formula; symmetry; method; remark; result; measured
Cs2KLuF6; Fm-3m; r2SCAN, of the electrons alone, at long wavelengths; -; "optical index n 1.471; birefringence Δn 0.000"; -
O3 Pt1 Se1; C2/m, #12; r2SCAN+rVV10; -; "lowest zone-center optical phonon frequency 83 cm⁻¹; highest zone-centre vibrational frequency including the LO shift 815 cm⁻¹"; -
huntite-type YAl3(BO3)4; -; DFT-r2SCAN; without LO-TO splitting; highest Γ-point phonon frequency 1351 cm⁻¹; highest zone-centre phonon = 1353 cm⁻¹ (powder, IR absorption in KBr)
F3 S1 Ta1; Immm, #71; r2SCAN+rVV10; -; "wavenumber of the softest optical phonon -242 cm⁻¹; highest zone-centre vibrational frequency including the LO shift 692 cm⁻¹"; -